Simulation summary

- lead titanate (PbTiO3) (#14): r2SCAN volume per atom 15.8 Å³/atom; vs observed: PbTiO3 (P4mm): volume 12.62 Å³/atom (298 K, diffraction)
- CsK2BiCl6 (#15): r2SCAN+rVV10 energy above the ground-state hull 0.0 meV atom⁻¹, cohesive energy (E_coh) 3.25 eV per atom, calculated density 3.41 g/cc, formation energy E_f calculated with spin–orbit coupling (SOC) -1.900 eV per atom
- Ba4AcIr3O12 (#12), 193Ir Mössbauer spectrum: r2SCAN average Mössbauer isomer shift (IS) referenced to iridium metal -0.53 mm/s
- PbHgBr4 (#12): r2SCAN+rVV10 mean atoms-in-molecules (AIM) basin volume for Pb 25.2 Å³, mean atoms-in-molecules (AIM) basin volume for Hg 21.5 Å³, mean atoms-in-molecules (AIM) basin volume for Br 36.5 Å³
- BaMgZnV2O8 (#45): r2SCAN computed minimum direct band gap 3.58 eV
- LaY2In2 (Cmcm): r2SCAN interband contribution to ε2 at 0.5 eV 41, interband contribution to ε2 at 0.75 eV 29, interband contribution to ε2 at 1 eV 40, interband contribution to ε2 at 1.25 eV 38, interband contribution to ε2 at 1.5 eV 34, interband contribution to ε2 at 2 eV 22
- BaCaTe2 (C2/m): r2SCAN+rVV10 magnitude of CQ(Ca) 0.349 MHz, Ca NQR frequency ν_NQR (highest line) 0.070 MHz
- SrAg6Ge2 (#123): r2SCAN interband contribution to ε2 at 3 eV 7.2, interband contribution to ε2 at 5 eV 4.6
- Y2CoPtO6 (#14): r2SCAN+U effective density of states in the valence band at 300 K 4e+19 cm⁻³, energy separation to the next valence band of the same spin 0.00 eV, energy separation between the spin-up and spin-down valence-band maxima 0.14 eV
- Nb4C2SbAs (#187): r2SCAN computed energy gap including spin-orbit interaction 0.00 eV
- Ti2Pd2GaAl (#187): r2SCAN modulus of elasticity in shear 55.7 GPa, Young modulus 148 GPa, lateral contraction ratio ν 0.33, calculated density 7.34 g/cc, bulk modulus B 143 GPa, AU 0.84
- Mn6Ga5 (#194): r2SCAN magnetization M 0.00 μ_B/atom
- Ta4WMn (P4/mmm): r2SCAN CIELAB lightness L* 80, a* -1, b* value 1, C* 1
- Li5ThO5 (#12): r2SCAN volume per atom 12.1 Å³/atom
- NaAgCrCl6 (#5): r2SCAN+U computed band gap 0.51 eV
- LiAcVN3 (#63): r2SCAN EFG Vzz (V) 3.97 ×10²¹ V/m², (Vxx − Vyy)/Vzz at the V site 0.70, magnitude of CQ(V) 5.00 MHz, V NQR frequency ν_NQR (highest line) 1.02 MHz
- K4La3BiS8 (#166): r2SCAN shifted to the HSE06 gap with spin–orbit coupling static index of refraction (electronic only) 2.29, ε∞ 5.25, 589 nm refractive index 2.46, zero-frequency electronic birefringence Δn(0) 0.162, birefringence at 589 nm 0.220, Abbe number 9.0
- CsOsNbO6 (Imma): r2SCAN density of states at the Fermi level with spin-orbit coupling 0.51 per eV per atom
- Sr2NiSi3 (Pmm2): r2SCAN volume per atom 22.2 Å³/atom
- FeIr7 (Fm-3m): r2SCAN unsigned on-site spin magnetic moment (Fe, w/ SOC) 3.34 Bohr magnetons
- La3Ge5 (#43): r2SCAN formation energy from the elements -0.85 eV per atom
- AgAlCr4Se8 (#216): r2SCAN EFG Vzz (Ag) 0.00 ×10²¹ V/m², EFG Vzz (Al) 0.00 ×10²¹ V/m², EFG Vzz (Cr) -0.87 ×10²¹ V/m², (Vxx − Vyy)/Vzz at the Cr site 0.00, magnitude of CQ(Cr) 3.16 MHz, Cr NQR frequency ν_NQR (highest line) 1.58 MHz
- SrLaON (#123): r2SCAN EFG Vzz (N) 1.45 ×10²¹ V/m², (Vxx − Vyy)/Vzz at the N site 0.00, magnitude of CQ(N) 0.716 MHz, N NQR frequency ν_NQR (highest line) 0.537 MHz
- Y5In3 (#193): r2SCAN interband contribution to ε2 at 0.5 eV 49, interband contribution to ε2 at 0.75 eV 30, interband contribution to ε2 at 1 eV 26, interband contribution to ε2 at 1.25 eV 22, interband contribution to ε2 at 1.5 eV 22, interband contribution to ε2 at 2 eV 16